Calculated properties

DFT-r2SCAN run on silver(III) fluoride (R-3c, no. 167) finished: largest atom-resolved magnetic moment = 0.62 μ_B, saturation magnetic polarisation J_s = 0.00 T, ferromagnetic stabilization energy relative to the lowest competing magnetic order = -38 meV per magnetic atom
DFT-PBEsol run on BBa2C3N3 (R3m, no. 160) finished: theoretical bandgap energy = 1.44 eV
DD-r2SCANH with spin-orbit coupling run on RbS2Y (R3m, no. 160) finished: theoretical bandgap energy = 4.23 eV [observed: RbS2Y (R-3m): band gap = 4.04 eV (doped, band edge in photoluminescence excitation)]
DFT-PBE run on CrHf2O6 (P4_2/mnm, no. 136) finished: largest atom-resolved magnetic moment = 1.72 μ_B, saturation magnetic polarisation J_s = 0.22 T, magnitude of the spin polarization at the Fermi level = 100 %, ferromagnetic stabilization energy relative to the lowest competing magnetic order = 11 meV per magnetic atom
DFT-r2SCAN run on CeLuNp2O6 (P1, no. 1) finished: volumetric mass density = 9.89 g cm⁻³, decomposition energy ΔE_d (compound minus competing phases) = 60 meV atom⁻¹, cohesion energy = 6.93 eV atom⁻¹
DFT-r2SCAN run on ScNiIrSi3 (I4/mmm) finished: volumetric mass density = 7.02 g cm⁻³, decomposition energy ΔE_d (compound minus competing phases) = 36 meV atom⁻¹, cohesion energy = 5.75 eV atom⁻¹, total DOS at the Fermi energy = 0.34 per eV per atom
DFT-r2SCAN run on Pt9Cu3B5 (P-62m) finished: mean atomic volume = 12.3 Å³ per atom
DFT-r2SCAN run on Cd4KP3 (Cmcm, no. 63) finished: volumetric mass density = 4.70 g cm⁻³, cohesion energy = 2.17 eV atom⁻¹